Simulation summary

crystal; space group; case; functional; remark; result; measured
wurtzite CdS; P6_3mc; -; MACE-MPA-0 (machine-learned potential); -; average volume per atom 26.3 Å³ per atom; volume = 25.12 Å³/atom (diffraction)
NbWGe2Si2; Cm; +2% isotropic strain within the (001) plane; SevenNet-l3i5 (machine-learned potential); -; "E_strain 10.18 meV/atom; average in-plane stress (tensile positive) 5.344 GPa"; -
AlAsO4; I-4; -; PET-OMat-S+D3(BJ) (machine-learned potential); -; average volume per atom 16.1 Å³ per atom; AlAsO4 (P3121): volume = 13.66 Å³/atom (diffraction)
Cd2AsCl; R3m; -; PBEsol; -; "a-axis length 4.403 angstrom; c-axis lattice parameter 20.42 angstrom; D_calc 4.871 g/cm³; mean nearest-neighbor separation 2.594 angstrom; smallest first-neighbour distance of arsenic 2.530 angstrom; maximum first-shell bond length around arsenic 2.552 angstrom"; -
PdTe2; -; sheet, +2% biaxial strain in its plane; r²SCAN; -; "directional harmonic mean hole mass ⟨1/mh*⟩⁻¹ 0.906 m₀; E_strain 6.384 meV/atom; avg. in-plane σ2D (tension > 0) 0.797 N/m"; -
FeCo9; P-6m2; P = 3 GPa; PBE; -; average volume per atom 10.7 Å³ per atom; -
10H-SiC; P3m1; -; PBEsol; -; computed band-gap energy 1.90 eV; SiC (21R): band gap = 2.85 eV (4 K, indirect, exciton energy gap (exciton binding energy not added))
ZrTaC2; R-3m; -; PET-OMAD-S (machine-learned potential); without LO-TO splitting; highest-frequency Γ mode without LO–TO splitting 685 cm-1; -
MnO; R-3m; -; r²SCAN; -; computed band-gap energy 1.79 eV; MnO (Fm-3m): band gap = 3.6 eV
4H-ZnS; -; +1.6% isotropic strain within the (0001) plane; HSE06@PBE; -; computed band-gap energy 3.28 eV; unstrained ZnS (4H, P63mc): band gap = 3.85 eV
HfZr2TiN4; Imm2; -; PET-MAD-S 1.6 (machine-learned potential); -; lowest zone-center optical phonon frequency (negative if imaginary) 154.8 cm-1; -
Y2TaAsO8; Cm; -; PBE; -; average volume per atom 12.4 Å³ per atom; -